Lu1 S4 Ta1 (P2/c) by PBEsol → average volume per atom 20.5 A^3/atom
Pb1 Zr2 (I4/mcm) by PBEsol → average volume per atom 23.1 A^3/atom
AgMnSe2 (R3m) by PBEsol → average volume per atom 20.4 A^3/atom
Co4 Ge1 Pd4 Si3 (I4mm) by HSE06 (remark: doubtful: a missing or small moment may come from starting with too little spin, or none) → average volume per atom 12.6 A^3/atom
C10H10Fe (P21/c), at a pressure of 1 GPa by HSE06+D3 → average volume per atom 8.5 A^3/atom
Ge1 O6 Pb1 Se1 (P312), -1.5% uniaxial deformation along [0001] by N12 → average volume per atom 12.6 A^3/atom
N1 Pb1 Pt1 (P42/mmc) by SevenNet-l3i5 (machine-learned potential) → average volume per atom 20.7 A^3/atom
K2Ca2SbBi (P4mm) by PBEsol → average volume per atom 38.7 A^3/atom
Ba2Sc2P2O (I4/mmm) by BLYP → average volume per atom 27.7 A^3/atom
K1 Li1 O4 W1 (I-4) by PBEsol → average volume per atom 19.1 A^3/atom
Se1 Te1 Zr1 (I212121) by MACE-MPA-0 (machine-learned potential) → average volume per atom 42.5 A^3/atom
Cd3Zn5Te8 (R3m) by PET-OMAD-S+D3(BJ) (machine-learned potential) → average volume per atom 29.1 A^3/atom
VSeS (R-3m) by rev-vdW-DF2 → average volume per atom 18.3 A^3/atom
Co2 Si4 Ti1 W1 (P2/m) by PET-OMat-S (machine-learned potential) → average volume per atom 13.2 A^3/atom
Ga1 N4 Sc1 Y2 (Fmmm) by r2SCAN → average volume per atom 12.7 A^3/atom
O6 Sc2 Sn1 Zn1 (R3) by rigid-ion Morse (force field) → average volume per atom 11.5 A^3/atom
CoNi5In2 (I4/mmm) by AM05 → average volume per atom 12.5 A^3/atom
Ta (Pm-3n) by LDA → average volume per atom 17.6 A^3/atom [measured: Ta (P-421m): volume = 18.34 Å³/atom (diffraction)]
Fe5 Mn1 Pt4 (P4/mmm) by HSE06 → average volume per atom 14.2 A^3/atom
Pb4 Se5 Sn2 Te1 (P3m1), at a pressure of 8 GPa by HSE06 (remark: doubtful: the k-mesh, or the interpolation on it, may be too coarse) → average volume per atom 26.0 A^3/atom
TaNi3 (Pmmn) by LDA → average volume per atom 11.6 A^3/atom [measured: volume = 12.22 Å³/atom (diffraction)]
eta-AuSn4 (Ccce) by HSE06 → average volume per atom 25.3 A^3/atom [measured: AuSn4 (Aea2): volume = 24.84 Å³/atom (diffraction)]
Co1 Pd6 (C2/m) by EAM (force field) → average volume per atom 14.3 A^3/atom
Bi1 Se3 Te1 (P21/m), at a pressure of 2 GPa by PBEsol → average volume per atom 28.2 A^3/atom
C12H16CdN2S8 (C2/m), -1.6% (010) biaxial strain by r2SCAN+rVV10 → average volume per atom 13.4 A^3/atom
Cd4Zn3S6Se (R3m) by Stillinger-Weber (force field) → average volume per atom 22.9 A^3/atom
Al3 Cd2 Rh1 (R-3m), at a pressure of 10 GPa by BLYP → average volume per atom 16.7 A^3/atom
Se1 Zn1 (I-43m) by PET-MAD-S 1.6 (machine-learned potential) → average volume per atom 28.9 A^3/atom [measured: Se1 Zn1 (F-43m): volume = 22.55 Å³/atom (diffraction)]
La1 Pd1 (Pnma) by rVV10 → average volume per atom 26.3 A^3/atom
Al5 Co2 Ta1 (I4/mmm), at a pressure of 1.5 GPa by PET-OMat-S (machine-learned potential) → average volume per atom 13.7 A^3/atom
Al5 Ta1 Ti6 (Cmmm) by WC → average volume per atom 16.2 A^3/atom
Pb4 Se5 Sn1 (R-3m), at a pressure of 3 GPa by PBEsol → average volume per atom 26.6 A^3/atom